Computed values

GaAl₃Sb₂As₂ (space group Pm), -1% uniaxial strain along [010]
functional: DFT (PBEsol)
lowest zone-center optical phonon frequency (negative if imaginary): 47.13 cm-1

WC₂ (space group P6₂22)
functional: DFT (r2SCAN)
enthalpy of formation: 1.29 eV/atom

MnFePtCo₅ (space group Pmmm), -2% uniaxial strain along [010]
functional: SCAN
D(E) averaged from about 0.2 eV below to about 0.2 eV above E_F: 0.543 states/eV per atom
spin polarization near the Fermi level: -43.18 %
largest local spin magnetic moment μ_spin: 3.596 Bohr magnetons

TiCo₂Ni (space group R3̄m)
functional: DFT (PBE)
enthalpy of formation: -0.31 eV/atom

EuYRu₄Al₆ (space group P6/mmm), +0.75% shear strain between [1-100] and [0001]
functional: DFT (PBEsol)
avg. NN distance r_NN: 2.633 angstrom
shortest Eu–X distance (X in the first shell): 3.131 angstrom
longest Eu bond length in the first coordination shell: 3.383 angstrom

PrBi₂O₄I (space group P4/mmm)
functional: hybrid DFT (HSE06)
largest local spin magnetic moment μ_spin: 1.859 Bohr magnetons

YSc₅In₂N₈ (space group R3m), +1.5% uniaxial strain along [11-20]
functional: DFT (PBE)
directionally averaged hole effective mass (harmonic mean): 0.441 m_0
strain energy E_s: 2.618 meV per atom
uniaxial stress (tension positive): 4.491 GPa

S (sulphur) (space group Pm3̄m)
functional: DFT-LDA
D(E) averaged from about 0.2 eV below to about 0.2 eV above E_F: 0.444 states/eV per atom

Mn₆SnGeC₂ (space group P4/mmm)
functional: SevenNet-0 (machine-learned potential)
Hill-averaged shear modulus G_H: 41.93 GPa
isotropic Young's modulus in the Voigt–Reuss–Hill (VRH) scheme: 117.8 GPa
stiffness matrix element C11: 309.5 GPa
stiffness matrix element C12: 172.2 GPa
stiffness matrix element C13: 148.6 GPa
stiffness matrix element C33: 310.6 GPa

zinc-blende chromium antimonide
functional: MS2
calculated electronic band gap: 0.00 eV
experiment: CrSb (P63/mmc): band gap 0 eV (metallic, no gap)

TiSnSe₄, two-dimensional (2D) nanosheet, +1% biaxial strain in its plane
functional: DFT (PBEsol)
strain energy E_s: 1.343 meV per atom
mean in-plane 2D stress (positive = tensile): 0.731 N/m

LiScO₂ (lithium scandate) (space group P4₁2₁2)
functional: optB88-vdW
directionally averaged hole effective mass (harmonic mean): 4.913 m_0

Si2CGe (space group P63mc)
functional: PBE+D3(BJ)
calculated electronic band gap: 0.00 eV

AgNi₂Al₃ (space group P2/m)
functional: PET-OMat-S (machine-learned potential)
enthalpy of formation: -0.35 eV/atom

3C-SiC (space group F-43m), -0.5% biaxial strain in the (001) plane
functional: PW91
V/N: 10.5 Å³/atom
experiment: unstrained SiC (F-43m): volume 10.35 Å³/atom (diffraction)

ScNaF4 (space group R-3m)
functional: DFT (PBE)
V/N: 12.7 Å³/atom
experiment: ScNaF4 (P31): volume 12.50 Å³/atom (293 K, diffraction)

Hf₂SSe₃ (space group P3m1), +2% biaxial strain in the (0001) plane, other dimensions held
functional: r²SCAN+rVV10
strain energy E_s: 9.117 meV per atom
mean biaxial stress (tension positive): 2.967 GPa

WMoTe₄, two-dimensional (2D) nanosheet
functional: DFT (PBE)
remark: without LO-TO splitting
highest Γ-point phonon frequency: 278 cm-1

CaZn5O6 (space group P3m1)
functional: revPBE+D3(BJ)
V/N: 13.0 Å³/atom

E-phase TiNiSi, +3% biaxial strain in the (001) plane
functional: CHGNet 0.3.0 (machine-learned potential)
strain energy E_s: 5.819 meV per atom
mean biaxial stress (tension positive): 2.635 GPa

LaInO₃ (lanthanum indate) (space group R3̄c), +1% uniaxial strain along [0001]
functional: DFT (PBEsol)
strain energy E_s: 0.622 meV per atom
uniaxial stress (tension positive): 1.473 GPa

RbLuTi₂O₆ (space group Amm2)
functional: PBEsol+U
electron effective mass m*: 1.64 m_0

HgFeF₄ (space group I4/mcm)
functional: PBE+U
V/N: 13.8 Å³/atom

TiVS₂Se₂ (space group P3m1)
functional: PBE+D3(BJ)
mass density: 4.714 g/cm^3
avg. NN distance r_NN: 2.426 angstrom
lattice parameter a: 3.294 angstrom
lattice constant c: 12.03 angstrom
mean Ti-site bond distance (CN = 6): 2.473 angstrom

As₃AlB₂N₆ (space group Amm2)
functional: rev-vdW-DF2
V/N: 11.8 Å³/atom

Pb₃CdSe₄ (space group C2/m)
functional: DFT (r2SCAN)
V/N: 27.8 Å³/atom

ScAlBN₃ (space group P3m1)
functional: r²SCAN0
calculated direct gap E_g,dir: 5.120 eV

ScBN₂ (space group R3m)
functional: GW (G₀W₀@PBE)
calculated direct gap E_g,dir: 3.642 eV

CrPCl (space group P3m1)
functional: rev-vdW-DF2
enthalpy of formation: -0.39 eV/atom

Sc5N4P (space group C2/m), -1.5% uniaxial strain along [010]
functional: PET-OMAD-S (machine-learned potential)
V/N: 12.4 Å³/atom

SnSiO₄ (space group P4̄2₁m)
functional: rigid-ion Morse (force field)
Hill-averaged shear modulus G_H: 122.0 GPa
isotropic Young's modulus in the Voigt–Reuss–Hill (VRH) scheme: 314.8 GPa
stiffness matrix element C11: 377.3 GPa
stiffness matrix element C12: 169.2 GPa
stiffness matrix element C13: 160.6 GPa
stiffness matrix element C33: 535.3 GPa

Hf₂SnSiO₈ (space group Cmm2)
functional: DFT (r2SCAN)
V/N: 11.1 Å³/atom